| compound | symmetry | system | theory | remark | result | experiment |
|---|---|---|---|---|---|---|
| Y2O3 | R-3c | - | PET-MAD-S 1.6 (machine-learned potential) | - | atomic volume 15 Å^3/atom | Y2O3 (Ia-3): volume 14.90 Å³/atom (295 K, diffraction) |
| T1-phase NbNaO$_3$ | Cmcm | (001) plane strained biaxially by -1.5% | GGA-PBEsol | doubtful | m$_e$* 0.44 m_e | - |